Q: What does DFT-HSE06 give for AuTlS (C2/m)?
A: The theoretical band gap is 1.1 eV.

Task: estimate the r²SCANh result for aluminium perrhenate (R3c).
Answer: static dielectric constant 4

Task: estimate the DFT-r2SCAN result for Be<sub>2</sub>Fe (Fd-3m).
Answer: magnetic moment 0.7 μB/atom
Experimentally, Be2Fe (P63/mmc) has a saturation moment per atom of 0.6467 μB (5 K, magnetization).

Task: estimate the DFT-r2SCAN result for GaBi<sub>2</sub>O<sub>6</sub> (P4<sub>2</sub>/mnm).
Answer: bulk modulus 163 GPa

Task: estimate the harmonic phonons in HSE06 (with PBEsol+U's Born charges) result for VMg<sub>2</sub>O<sub>4</sub> (I4<sub>1</sub>/amd).
Answer: root-mean-square displacement of V along one axis at 298 K by HSE06 0.061 Å and mean frequency of V's vibrations by HSE06 340 cm⁻¹

Task: estimate the DFT-PBEsol result for InCa<sub>2</sub>N (Cmcm).
Answer: formation energy -0.8 eV/atom

Q: What does PBE0 give for BeCl2 (P213)?
A: The magnetic moment is 0.0 μB/atom.

Task: estimate the r²SCAN+U result for Nb<sub>2</sub>Ni<sub>4</sub>O<sub>9</sub> (P3c1).
Answer: shear modulus 79 GPa and Young's modulus 208 GPa

Q: What does DFT-r2SCAN give for CdZnSb2 (Pca21)?
A: The lattice thermal conductivity along c at 300 K by the Boltzmann equation in r2SCAN is 1.29 W/(m K).

Q: What does DFT-r2SCAN give for NbSrO<sub>3</sub> (Pnma)?
A: The width of the clear window above the lowest plasmon is 2.72 eV, the width of the hyperbolic range of photon energy is 0.00 eV, the chroma C* is 87, the lightness L* is 62, the redness a* is 50 and the yellowness b* is 72.

Task: estimate the DFT-r2SCAN result for Al<sub>4</sub>Mn<sub>3</sub>Si<sub>2</sub>C<sub>2</sub> (C2/c).
Answer: volume 13 Å³/atom

Q: What does DFT-r2SCAN give for a (110)-oriented surface of W<sub>4</sub>PbO<sub>12</sub> (Im-3m) (alternative slab cut)?
A: The surface energy is 2.2 J/m2.